PBEsol run on monoclinic MgCdZn₂S₄ in #8 finished: mean nearest-neighbour (NN) distance of sulfur for a coordination number of 4 = 2.404 angstrom
PET-MAD-S 1.6+D3(BJ) (machine-learned potential) run on trigonal WSSe in #164, freestanding sheet, 3 layers finished: cleaving energy = 0.50 J/m^2
RPBE run on tetragonal ordered Al₀.₅Ga₀.₅As in #119, arsenic-site germanium (next to 2 Al and 2 Ga), 1 in 16 finished: calculated widest DOS gap near the Fermi level EF = 0.675 eV, calculated HOMO-LUMO gap = 0.000 eV
PBE run on monoclinic Ti₂Si₂N₄SO in #8 (remark: doubtful: the cell and its end members may not have kept one structure) finished: formation energy referenced to the Cm phases of TiSiN₂O and TiSiN₂S = 7.717 meV atom⁻¹
PBE run on hexagonal Sc₂H₃P₃O₉ in #176 finished: a-axis length = 8.543 angstrom, lattice parameter c = 7.801 angstrom; vs expt.: a = 8.306, c = 7.697 Å (293 K, diffraction)
HSE06@PBE run on α-germanium(II) selenide, freestanding sheet, 1 layer finished: E_vac − E_CBM = 3.14 eV; vs expt.: GeSe (Pnma): electron affinity 4.27 eV (ionisation energy less the band gap)
PET-OMat-S (machine-learned potential) run on rhombohedral Cs₂Rb₂Au₇Sn₂ in #160 finished: polycrystalline transverse sound velocity = 1.135 km s⁻¹, Debye temperature from elastic constants = 119.2 K
PBEsol run on tetragonal AlScGaN₃ (110) surface in #107, 4.3 Å film finished: calculated band-gap energy = 1.30 eV
PBE0@PBE run on AsSbSTe2 in C2/m finished: calculated smallest valence-to-conduction band gap at the same k-point = 1.335 eV
PBEsol run on cubic AlN (aluminium nitride) in #225, (001) surface plane, 6.1 Å film finished: specific surface energy = 1.59 J/m^2
PBE run on CuTe (cupric telluride), neutral tellurium-on-copper antisite defect in a sheet, 32-atom cell finished: D(E) averaged from about 0.4 eV below to about 0.4 eV above EF = 0.489 states/eV per atom
PBEsol run on hexagonal ordered NiP₀.₅As₀.₅ (112̄0) surface in #187, 5.2 Å film finished: average nearest-neighbor distance = 2.232 angstrom, distance between the top and bottom atomic planes of the slab = 3.586 angstrom, closest atom–atom distance = 2.178 angstrom